Simulation summary

Compound	Symmetry	Case	Theory	Volume [Å³ per atom]	measured
TaN	P6_3/mmc	-	DFT (PBE)	10.7	volume 9.89 Å³/atom (diffraction)
ordered Ge0.25Si0.75	P3m1	-	revPBE	21.5	-
Al2Ni	Fm-3m	-	EAM (force field)	17.0	-
Ru4NbTaSc2Si4	Pm	-	PET-MAD-S 1.6 (machine-learned potential)	15.2	-
SnZrSr2O6	Fm-3m	-	DFT (PBE)	14.2	-
LaLuO3	P3m1	+0.75% biaxial strain in the (0001) plane	MACE-MPA-0 (machine-learned potential)	14.8	-
Ti2MnAgF11	C2/m	-	PBE+U	14.2	-
HfSiO4	P-3m1	-	MACE-MPA-0 (machine-learned potential)	22.9	HfSiO4 (I41/amd): volume 10.73 Å³/atom (diffraction)
CuMgPCl	Pmm2	-	DFT (PBE)	22.8	-
InB3N2As2	R3m	under an applied pressure of 16 GPa	GFN1-xTB (tight binding)	11.1	-
Zr2LaNaO6	P4/mmm	-	MACE-MPA-0 (machine-learned potential)	14.4	-
Sn4Au3Pt	P2/m	-	DFT (PBEsol)	21.8	-